Formula, Space group, System, Functional, Result, expt.
TaSb2VO10, Amm2, +1.5% biaxial strain in the (010) plane, PBEsol, unit-cell parameter a 7.040 Å; cell length b 6.869 Å; c 9.454 Å; volumetric mass density 4.616 g cm⁻³; ⟨dNN⟩ 1.849 Å; distance from antimony to the closest atom in its first coordination shell 1.895 Å, -
LaRbS2, R-3m, +0.8% uniaxial strain along [0001], PBEsol, unit-cell parameter a 4.258 Å; c 22.82 Å; volumetric mass density 4.012 g cm⁻³; ⟨dNN⟩ 3.005 Å; distance from rubidium to the closest atom in its first coordination shell 3.361 Å; maximum first-shell Rb–neighbour separation r_max 3.361 Å, unstrained LaRbS2 (R-3m): a = 4.296 Å (X-ray diffraction)
Mo3Ta3N4, P4mm, -, PBE, unit-cell parameter a 3.044 Å; c 12.65 Å; volumetric mass density 12.56 g cm⁻³; ⟨dNN⟩ 2.177 Å; distance from nitrogen to the closest atom in its first coordination shell 2.134 Å; maximum first-shell N–neighbour separation r_max 2.276 Å, -
RbPbI2Br, Pmmm, at 8 GPa, LDA, unit-cell parameter a 3.755 Å; cell length b 5.351 Å; c 7.958 Å; volumetric mass density 6.505 g cm⁻³; ⟨dNN⟩ 3.007 Å; distance from rubidium to the closest atom in its first coordination shell 3.646 Å, -
SnPbAu4P4, Amm2, -, PBE, unit-cell parameter a 11.32 Å; cell length b 3.281 Å; c 11.51 Å; volumetric mass density 9.615 g cm⁻³; ⟨dNN⟩ 2.412 Å; distance from tin to the closest atom in its first coordination shell 2.869 Å, -
CuCdO2, R3m, +0.5% uniaxial strain along [0001], PBE, unit-cell parameter a 3.391 Å; c 17.06 Å; volumetric mass density 6.098 g cm⁻³; ⟨dNN⟩ 2.037 Å; distance from copper to the closest atom in its first coordination shell 1.973 Å; maximum first-shell Cu–neighbour separation r_max 2.024 Å, -
Ti3NbSi2Ge2, Pmmm, -, PBEsol, unit-cell parameter a 3.607 Å; cell length b 4.484 Å; c 7.520 Å; volumetric mass density 5.979 g cm⁻³; ⟨dNN⟩ 2.597 Å; distance from silicon to the closest atom in its first coordination shell 2.603 Å, -
rock-salt TiC, Fm-3m, -, r2SCAN, unit-cell parameter a 4.333 Å; volumetric mass density 4.889 g cm⁻³; ⟨dNN⟩ 2.167 Å; distance from titanium to the closest atom in its first coordination shell 2.167 Å; maximum first-shell Ti–neighbour separation r_max 2.167 Å, "a = 4.32 Å, density 4.94 g/cm³ (fcc)"
GeSiC2, R3m, +0.5% biaxial strain in the (11-20) plane, PBEsol, unit-cell parameter a 3.166 Å; c 15.54 Å; volumetric mass density 4.623 g cm⁻³; ⟨dNN⟩ 1.910 Å; distance from germanium to the closest atom in its first coordination shell 1.951 Å; maximum first-shell Ge–neighbour separation r_max 1.997 Å, -
TaNO, C2/m, +0.8% biaxial strain in the (001) plane, r2SCAN, unit-cell parameter a 13.19 Å; cell length b 3.895 Å; c 6.709 Å; volumetric mass density 8.542 g cm⁻³; ⟨dNN⟩ 1.953 Å; distance from oxygen to the closest atom in its first coordination shell 1.916 Å, "TaNO (C2/m): a = 12.931, b = 3.874, c = 6.698 Å (powder X-ray diffraction, on the paper's own axes)"
SiGe, P3m1, -, PBEsol, unit-cell parameter a 3.922 Å; c 25.73 Å; volumetric mass density 3.904 g cm⁻³; ⟨dNN⟩ 2.389 Å; shortest Si–X distance (X any atom) 2.342 Å, -
MoZrN2, C2/m, -, PBEsol, unit-cell parameter a 15.23 Å; cell length b 3.022 Å; c 5.735 Å; volumetric mass density 8.120 g cm⁻³; ⟨dNN⟩ 2.174 Å; conventional unit-cell parameter β 90.28 °, -
SnPbSTe, Pmmn, -1.2% uniaxial strain along [001], PBE, unit-cell parameter a 4.395 Å; cell length b 6.251 Å; c 8.667 Å; volumetric mass density 6.773 g cm⁻³; ⟨dNN⟩ 2.993 Å; distance from sulfur to the closest atom in its first coordination shell 2.899 Å, -
MoNi2Ba3O9, P6_3/mmc, -, PBE+U, unit-cell parameter a 5.707 Å; c 14.33 Å, -
Ni4Lu3YSb4, P-43m, at 12 GPa, r2SCAN, unit-cell parameter a 6.058 Å; volumetric mass density 9.973 g cm⁻³; ⟨dNN⟩ 2.617 Å; distance from lutetium to the closest atom in its first coordination shell 2.617 Å; maximum first-shell Lu–neighbour separation r_max 2.617 Å; change in cell volume -8.983 %, -
TiBi2MgO6, R3, -1.6% biaxial strain in the (0001) plane, LDA, unit-cell parameter a 5.435 Å; c 13.82 Å; volumetric mass density 8.262 g cm⁻³; ⟨dNN⟩ 2.007 Å; distance from oxygen to the closest atom in its first coordination shell 1.873 Å; maximum first-shell O–neighbour separation r_max 2.356 Å, -
Ni12Tb2Si7, P-6, -, PBE, unit-cell parameter a 9.197 Å; c 3.685 Å, -
NiCoNb2Si2, R-3m, -, PBEsol, unit-cell parameter a 3.761 Å; c 22.06 Å; volumetric mass density 6.628 g cm⁻³; ⟨dNN⟩ 2.382 Å, -
GaInO3, R-3, -, r2SCAN, unit-cell parameter a 5.238 Å; c 14.14 Å; volumetric mass density 6.895 g cm⁻³; ⟨dNN⟩ 1.989 Å; distance from gallium to the closest atom in its first coordination shell 1.958 Å; maximum first-shell Ga–neighbour separation r_max 2.069 Å, -
Nd2Mn3FeSi4, P-4m2, -, PBE, unit-cell parameter a 3.957 Å; c 10.42 Å, -
Mo4S7Se, Cm, -1.6% biaxial strain in the (100) plane, r2SCAN+D3(BJ), unit-cell parameter a 25.60 Å; cell length b 3.134 Å; c 5.426 Å; volumetric mass density 5.364 g cm⁻³; ⟨dNN⟩ 2.399 Å; distance from selenium to the closest atom in its first coordination shell 2.508 Å, -
Sr2HfSnO6, Fm-3m, -, PBE, unit-cell parameter a 8.254 Å; volumetric mass density 6.715 g cm⁻³; ⟨dNN⟩ 2.233 Å, -
Hg3Te2S, I4/mmm, at 3 GPa, r2SCAN, unit-cell parameter a 4.142 Å; c 17.47 Å; volumetric mass density 9.854 g cm⁻³; ⟨dNN⟩ 2.771 Å; average Hg-site bond length (6 nearest neighbors) 2.925 Å, -
FeCrO3, R3c, -, PBE, unit-cell parameter a 5.017 Å; c 13.62 Å; volumetric mass density 5.230 g cm⁻³; ⟨dNN⟩ 1.949 Å, FeCrO3 (R-3c): density 5 g/cm³